Simulation summary

With r2SCAN, we obtain for hexagonal LaZrAu$_2$Ga$_2$ (P$\bar{6}$m2, No. 187) a states at Fermi level with spin-orbit coupling of 0.60 per eV per atom.
With r2SCAN, we obtain for orthorhombic Sr$_4$MnN$_4$ (Pnma, No. 62) an electron density of states mass of 8.7 m_e, an effective density of conduction states at 300 K of 6.4e+20 per cm³, a distance to the next conduction band of its spin of 0.00 eV, a hole mass of 25 m_e, a hole density of states mass of 14 m_e and an effective density of valence states at 300 K of 1.3e+21 per cm³.
Calculations on orthorhombic Ca$_5$LaPd$_6$ (Cmmm, No. 65) with r2SCAN yield a resistivity times mean free path along worst axis of 27.6 ×10⁻¹⁶ Ω m².
Calculations on triclinic C$_{12}$H$_4$O$_2$S$_5$ (P$\bar{1}$, No. 2) with r2SCAN yield a r2SCAN gap without the coupling of 1.40 eV.
Calculations on LaCoRuO6 (P312) with r2SCAN+U yield a colour CIELAB (L*) of 55, a colour CIELAB (a*) of 14, a colour CIELAB (b*) of 1 and a colour CIELAB (C*) of 14.
Experiment gives OsB2 (Pmmn) a volume of 9.18 Å³/atom (diffraction). With r2SCAN, we obtain for orthorhombic OsB2 (Pmmn) a volume of 9.2 Å³ per atom.
With HSE06, we obtain for triclinic La$_3$(BO$_3$)S$_3$ (P$\bar{1}$, No. 2) a calculated least direct gap of 2.52 eV and a calculated band gap with spin-orbit coupling of 2.49 eV.
Calculations on orthorhombic Ba$_2$YGeS$_5$ (Cmc2$_1$, No. 36) with r2SCAN+rVV10 yield a nearest neighbours (Ge–S) of 2.25 Å, a nearest neighbours (Y–S) of 2.61 Å and a nearest neighbours (Ba–S) of 3.14 Å.
Calculations on orthorhombic Ba$_2$MnHfTe$_5$ (Cmc2$_1$, No. 36) with r2SCAN+rVV10 yield an electron effective mass of 0.45 electron masses.
Calculations on SrZn2SnGe (I4mm) with r2SCAN yield an interband ε2 (3 eV) of 18 and an interband ε2 (5 eV) of 5.8.
With r2SCAN, we obtain for trigonal Ca$_6$N$_3$ICl$_2$ (P$\bar{3}$m1, No. 164) a calculated band gap of 2.65 eV.
With r2SCAN+rVV10, we obtain for tetragonal RbKNa$_2$S$_2$ (P4mm, No. 99) a nearest neighbours (Na–S) of 2.79 Å, a nearest neighbours (K–S) of 3.24 Å and a nearest neighbours (Rb–S) of 3.25 Å.
With r2SCAN, we obtain for tetragonal triiron aluminide (P4/mmm, No. 123) a reflectance (450 nm) of 54 %, a reflectance (550 nm) of 54 %, a reflectance (633 nm) of 53 % and a reflectance (650 nm) of 53 %.
Calculations on orthorhombic CaNi$_4$Ga (Cmmm, No. 65) with r2SCAN yield a width of hyperbolic range of 0.00 eV and a mean interband ε2 from 800 to 2500 nm of 40.
With r2SCAN+U, we obtain for Bi25FeO39 (P1) a nearest neighbours (Fe–O) of 1.88 Å and a nearest neighbours (Bi–O) of 2.06 Å.
With r2SCAN+U, we obtain for trigonal KPbNpCl$_6$ (P$\bar{3}$1c, No. 163) a nearest neighbours (Np–Cl) of 2.76 Å, a nearest neighbours (Pb–Cl) of 2.90 Å and a nearest neighbours (K–Cl) of 3.18 Å.
Calculations on Cu3Pt3Te8 (R-3m) with r2SCAN+rVV10 yield a mean interband ε2 from 800 to 2500 nm of 21.
With r2SCAN, we obtain for CaPd5In7 (Imm2) a states at the Fermi level of 0.40 per eV per atom.
With HSE06, we obtain for monoclinic AgInAl$_4$Te$_8$ (C2, No. 5) a calculated least direct gap of 1.23 eV, a calculated band gap with spin-orbit coupling of 1.05 eV and a calculated least direct gap with spin-orbit coupling of 1.05 eV.
Calculations on orthorhombic Ba$_3$SiN$_3$H (Cmce, No. 64) with r2SCAN yield an electron density of states mass of 4.1 m_e, an effective density of conduction states at 300 K of 2.1e+20 per cm³, a distance to the next conduction band of 0.00 eV, a hole mass of 1.6 m_e, a hole density of states mass of 3.4 m_e and an effective density of valence states at 300 K of 1.6e+20 per cm³.
With r2SCAN, we obtain for Li2P2Se6 (C2/m) an electron density of states mass of 2.4 m_e, an effective density of conduction states at 300 K of 9.2e+19 per cm³, a distance to the next conduction band of 0.73 eV, a hole mass of 0.91 m_e, a hole density of states mass of 1.4 m_e and an effective density of valence states at 300 K of 4.1e+19 per cm³.
With r2SCAN, we obtain for hexagonal TbCuIn (P$\bar{6}$2m, No. 189) (remark: metallic, and in good metals electrons carry most of the heat) a bulk over shear modulus of 1.92, a longitudinal sound speed of 3.99 km/s, a transverse sound speed of 2.21 km/s, a mean sound speed of 2.47 km/s, a Debye temperature of 266 K and a minimum lattice thermal conductivity of 0.62 W/(m K).
Calculations on monoclinic Sc$_3$Se$_4$ (C2/m, No. 12) with r2SCAN yield a permittivity at 633 nm (ε1) of 6.5 and a permittivity at 633 nm (ε2) of 0.96.
Calculations on tetragonal VCo$_4$Al$_5$ (P4/mmm, No. 123) with r2SCAN yield a magnetic moment of 0.00 μB per atom.